First-principles data

Compound	Symmetry	Case	Method	Remark	Result	experiment
Hf4IrAg	P4/mmm	-	r²SCAN	-	unit-cell edge length a 3.239 angstrom; cell parameter along the c axis 11.24 angstrom; crystallographic density Dx 14.28 g/cm³; average nearest-neighbour interatomic distance 2.912 angstrom; average nearest-neighbor distance around Ag (CN = 12) 3.078 angstrom	-
ordered K1.5Rb0.5AgSb	Pm	-	PBEsol	-	unit-cell edge length a 6.580 angstrom; b lattice parameter 6.235 angstrom; cell parameter along the c axis 6.825 angstrom; crystallographic density Dx 4.046 g/cm³; average nearest-neighbour interatomic distance 3.133 angstrom; conventional unit-cell parameter β 104.0 degrees	-
Hg2ZnTe3	Imm2	-	r²SCAN	-	unit-cell edge length a 4.528 angstrom; b lattice parameter 13.59 angstrom; cell parameter along the c axis 6.433 angstrom; crystallographic density Dx 7.128 g/cm³; average nearest-neighbour interatomic distance 2.714 angstrom	-
InGaAl4N3P3	Cm	uniaxially strained by +1.5% along [100]	r²SCAN	-	unit-cell edge length a 18.82 angstrom; b lattice parameter 3.537 angstrom; cell parameter along the c axis 5.736 angstrom; crystallographic density Dx 3.717 g/cm³; average nearest-neighbour interatomic distance 2.051 angstrom; shortest In–neighbor distance in the first coordination shell 2.203 angstrom	-
N	Cmcm	uniaxially strained by +3% along [010]	HSE06+D3	doubtful: two programs disagree under rev-vdW-DF2	unit-cell edge length a 4.628 angstrom; average lateral strain -0.843 %	-
CaV2O6	C2/m	-	r²SCAN	doubtful: two programs disagree under PBEsol	unit-cell edge length a 10.12 angstrom	a = 10.063, b = 3.674, c = 7.04 Å (powder, synchrotron X-ray diffraction, on the paper's own axes)
W2N	P63/mmc	+1.6% (0001) biaxial strain	r²SCAN	-	unit-cell edge length a 2.898 angstrom; cell parameter along the c axis 10.22 angstrom; crystallographic density Dx 17.05 g/cm³; average nearest-neighbour interatomic distance 2.193 angstrom; shortest N–neighbor distance in the first coordination shell 2.193 angstrom; longest N bond length in the first coordination shell 2.193 angstrom	unstrained W2N (cubic, Fm-3m): density = 17.7 g/cm³
Ga2BP3	Cmc21	-	r²SCAN	-	unit-cell edge length a 10.89 angstrom; b lattice parameter 6.278 angstrom; cell parameter along the c axis 5.951 angstrom; crystallographic density Dx 3.971 g/cm³; average nearest-neighbour interatomic distance 2.107 angstrom; shortest P–neighbor distance in the first coordination shell 1.985 angstrom	-
Na2LaYSe4	P2/m	-	r²SCAN	-	unit-cell edge length a 7.348 angstrom; b lattice parameter 4.250 angstrom; cell parameter along the c axis 7.369 angstrom; crystallographic density Dx 4.514 g/cm³; average nearest-neighbour interatomic distance 2.948 angstrom; conventional unit-cell parameter β 109.5 degrees	-
ordered In0.5Ga0.5As0.25P0.75	R3m	under 0.5 GPa	r²SCAN	-	unit-cell edge length a 4.029 angstrom; cell parameter along the c axis 40.38 angstrom; crystallographic density Dx 4.712 g/cm³; average nearest-neighbour interatomic distance 2.382 angstrom; shortest P–neighbor distance in the first coordination shell 2.189 angstrom; longest P bond length in the first coordination shell 2.457 angstrom	-
MnFeAl	P4/nmm	-	PBEsol	-	unit-cell edge length a 2.799 angstrom; cell parameter along the c axis 8.727 angstrom; crystallographic density Dx 6.694 g/cm³; average nearest-neighbour interatomic distance 2.394 angstrom	-
MgHgTe2	P-4m2	+1% biaxial strain in the (001) plane	HSE06	-	unit-cell edge length a 4.670 angstrom; cell parameter along the c axis 6.373 angstrom; crystallographic density Dx 5.736 g/cm³; average nearest-neighbour interatomic distance 2.816 angstrom; shortest Te–neighbor distance in the first coordination shell 2.804 angstrom; longest Te bond length in the first coordination shell 2.850 angstrom	-